Simulation summary

| crystal | space group | system | theory | remark | result | expt. |
|---|---|---|---|---|---|---|
| Pd3Nb2Se8 | Pbam | +1% biaxial strain in the (001) plane | DFT (PBEsol) | - | elastic strain energy 0.446 meV per atom; mean in-plane stress σ_∥ (positive = tensile) 0.396 GPa | - |
| As₂BaGa₂ | P2₁/c | -1.5% biaxial strain in the (010) plane | DFT (PBEsol) | - | maximum first-shell bond length around arsenic 2.565 Å; (010) out-of-plane strain 1.257 % | - |
| CFeO₂Sr | P4/mmm | spins alternating (100) planes | DFT (PBE) | - | DOS near E_F (about ±0.4 eV) 0.452 states/eV per atom; maximum local spin moment 1.810 μ_B; total energy with respect to the ferromagnetically initialised solution 69.86 meV per Fe atom | - |
| Cs₄PbSe₆Sn | Cm | +3% biaxial strain in the (001) plane | DFT-LDA | - | calculated E_gap 0.87 eV | - |
| NbO₈Ta₂Ti | Cmm2 | - | DFT (PBE) | - | volumetric mass density 7.458 g/cm^3; mean distance to the closest neighbouring atom 1.990 Å; unit-cell parameter a 6.788 Å; unit cell dimension b 6.869 Å; length of lattice vector c 6.023 Å; Ta-site bond length averaged over the 6 nearest neighbours 2.035 Å | - |
| GeSi | Pmma | +2.4% biaxial strain in the (100) plane, other dimensions held | DFT (PBE) | - | lowest zone-centre optic mode frequency (negative when imaginary) 104.1 cm-1 | - |
| Mg₂Ni₃O₈ | P6₃mc | - | hybrid DFT (HSE06) | - | calculated E_gap 2.02 eV | - |
| Ga₄S₂SeTe | - | 2D form | HSE06@PBE | - | calculated E_gap 2.15 eV | - |
| antiperovskite Ca₃OSn | - | +0.75% biaxial strain in the (001) plane | DFT (PBEsol) | - | lowest zone-centre optic mode frequency (negative when imaginary) 113.3 cm-1 | - |
| Al₃C₅Zr₃ | P6₃/mmc | +3% uniaxial strain along [0001] | DFT (PBE) | - | DOS near E_F (about ±0.4 eV) 0.095 states/eV per atom | - |
| BrCs₂I₅Ti | I4mm | - | HSEsol | - | calculated E_gap 1.56 eV | - |
| ReS₂Te₂W | P6̄m2 | - | PBE+D3(BJ) | - | DOS near E_F (about ±0.2 eV) 0.334 states/eV per atom | - |
| tetragonal germanium(IV) oxide | - | +2% uniaxial strain along [001] | DFT (PBEsol) | - | mean atomic volume 9.5 Å3/atom | unstrained GeO2 (P42/mnm): volume 9.23 Å³/atom (diffraction) |
| TiCoZn2 | Fm-3m | - | DFT (PBE) | - | calculated E_gap 0.00 eV | - |
| Rb₂Te (dirubidium telluride) | P6₃/mmc | at 1.5 GPa | revPBE+D3(BJ) | - | reciprocal of the direction-averaged inverse hole effective mass 0.479 m_e | - |
| demicheleite-(Cl) (bismuth thiochloride) | Pnma | -0.5% biaxial strain in the (001) plane | r2SCAN+D3(BJ) | - | unit-cell parameter a 7.770 Å; unit cell dimension b 3.968 Å; length of lattice vector c 10.01 Å; volumetric mass density 5.954 g/cm^3; mean distance to the closest neighbouring atom 2.714 Å; distance from chlorine to the closest atom in its first coordination shell 2.910 Å | BiSCl (Pnma): a = 7.75, b = 3.994, c = 9.976 Å (powder X-ray diffraction, on the paper's own axes); unstrained BiSCl (Pnma): density 6.04 g/cm³ (298 K, X-ray) |
| HfPtS₄ | P2/m | on the lattice of HfPtSe4 | rev-vdW-DF2 | - | calculated E_gap 0.78 eV | - |
| CrMoO₉W | P2/m | - | revTPSS | doubtful: it includes the strain energy of another functional's geometry | formation energy -1.56 eV atom⁻¹ | - |
| NiCO3 | R-3c | +2% uniaxial strain along [11-20] | LDA+U | - | maximum local spin moment 1.715 μ_B | NiCO3 (R-3c): ordered moment 1.9 μB (for Ni, at 4.5 K, by neutron diffraction, on a powder) |
| 1T-HfSe2 | P-3m1 | -0.5% uniaxial strain along [11-20] | PBEsol0 | - | calculated E_gap 1.58 eV | unstrained HfSe2 (P-3m1): band gap 1.1 eV |
| Fe3Co3Pt2 | Pmmm | +2.25% uniaxial strain along [100] | DFT (PBEsol) | doubtful | avg. transverse strain ε_T -0.876 % | - |
| Sb₂Se₂Te | R3̄m | +3% biaxial strain in the (0001) plane | PET-OMAD-S+D3(BJ) (machine-learned potential) | - | elastic strain energy 8.015 meV per atom; mean in-plane stress σ_∥ (positive = tensile) 1.463 GPa | - |
| Cu₃Mg₂O₅ | Imm2 | - | BLYP | - | DOS near E_F (about ±0.2 eV) 0.776 states/eV per atom | - |
| Ca₂O₆TeV | C2/m | - | DFT (PBE) | - | V-site bond length averaged over the 6 nearest neighbours 1.963 Å | - |
| HfO₈Si₂Zr | Amm2 | - | rev-vdW-DF2 | - | electron effective mass 0.39 m_e | - |
| WTa3O8 | Pmmm | +1.6% uniaxial strain along [100] | DFT (PBE) | - | calculated E_gap 0.00 eV | - |
| GaInN₂ | Cm | +3% uniaxial strain along [100] | GLLB-SC | - | electron effective mass 0.08 m_e | - |
| Mo₂NbTa | P2/m | - | PET-MAD-S 1.6 (machine-learned potential) | - | mean atomic volume 16.8 Å3/atom | - |
| Bi₂Te₃ (dibismuth tritelluride) | R3̄m | - | PBE+D3(BJ) | - | mean atomic volume 33.6 Å3/atom | volume 33.95 Å³/atom (diffraction) |
| NaKHgTe2 | P-4m2 | - | PET-OMAD-S (machine-learned potential) | - | mean atomic volume 36.3 Å3/atom | - |
| Ge2Au2Te5 | P-3m1 | P-3m1 order with 29% unlike pairs | PET-MAD-S 1.6 (machine-learned potential) | - | mean atomic volume 25.7 Å3/atom | - |
| 3C-SiC | F-43m | +1.2% uniaxial strain along [001] | DFT (PBEsol) | - | calculated E_g (direct) 4.421 eV | unstrained SiC (cubic, F-43m): smallest direct gap 6.0 eV (300 K) |